Crystal; Symmetry; Case; observed; Theory; Result
MnZnPr2O6; C2/m, No. 12; -; -; r2SCAN+U; "me* at 9° from [10−1] 1.1 m0; me* at 26° from [101] 1.2 m0; electron m* (∥ b) 1.3 m0"
MgIrGe2; Cmcm; -; -; DFT (r2SCAN); "free-carrier plasma energy without interband screening 4.23 eV; minimum unscreened plasma energy over polarizations 3.72 eV; lowest bulk plasmon energy 18.87 eV; fraction of incident sunlight absorbed by an opaque specimen 48 %; luminous transmittance of a 10 nm thick film 25 %; spectral extent of optical hyperbolicity 0.00 eV"
C5H8N2S; Cmcm; -; -; r2SCAN+rVV10; CBM effective mass 1.60 m0
SnPbNa2F6; R3, No. 146; Mössbauer hyperfine parameters of 119Sn; -; DFT (r2SCAN); "Sn isomer shift relative to CaSnO3 or SnO2 3.56 mm/s; ΔEQ(Sn) 1.86 mm/s; electric field gradient (EFG) Vzz at tin nuclei -22.4 ×10²¹ V/m²; asymmetry parameter of the electric field gradient at Sn 0.00"
Ag8GeTe6; Pmn21, No. 31; -; Ag8GeTe6 (F-43m): formation enthalpy -217.5 kJ/mol (EMF with solid Ag+ electrolyte); r2SCAN+rVV10; enthalpy of formation -0.1 eV/atom
MnBaSe2; P21/c, No. 14; -; -; r2SCAN+rVV10; "number of 5p electrons per barium atom in filled states 6.0; band center ε_5p − E_VBM of occupied Ba states -12.61 eV; number of 3d electrons per manganese atom in filled states 5.4; band center ε_3d − E_VBM of occupied Mn states -2.59 eV; number of 4p electrons per selenium atom in filled states 5.3; band center ε_4p − E_VBM of occupied Se states -2.06 eV"
LaOF; Pnma, No. 62; -; -; DFT (r2SCAN); "number of 2p electrons per fluorine atom in filled states 5.5; band center ε_2p − E_VBM of occupied F states -3.77 eV"
LiCs5Sb2; P63/mmc, No. 194; -; -; r2SCAN+rVV10; enthalpy of formation -0.6 eV/atom
Bi2MnSnO6; R3; -; -; r2SCAN+U; "electric field gradient (EFG) Vzz at manganese nuclei 3.15 ×10²¹ V/m²; asymmetry parameter of the electric field gradient at Mn 0.01; magnitude of e²qQ/h at the Mn site 25.1 MHz; maximum manganese nuclear quadrupole resonance (NQR) frequency 7.54 MHz; electric field gradient (EFG) Vzz at tin nuclei 3.89 ×10²¹ V/m²; asymmetry parameter of the electric field gradient at Sn 0.01"
AcNaOSe; P4/nmm, No. 129; -; -; DFT (r2SCAN); "effective mass of holes in the a–b plane 0.89 m0; c-axis hole effective mass 2.5 m0"
NbAm2ScO7; Imma, No. 74; -; -; DFT (r2SCAN); "abs(m_spin) on Am (SOC) 5.20 Bohr magnetons; net spin magnetic moment including spin–orbit interaction 11.70 μB per formula unit"
Ga3Au2Ca; C2/m, No. 12; -; -; DFT (r2SCAN); "number of 5d electrons per gold atom in filled states 9.6; centroid of the occupied Au 5d PDOS (EF = 0) -5.21 eV; number of 4s electrons per gallium atom in filled states 1.3; centroid of the occupied Ga 4s PDOS (EF = 0) -6.24 eV; number of 4p electrons per gallium atom in filled states 2.3; centroid of the occupied Ga 4p PDOS (EF = 0) -3.42 eV"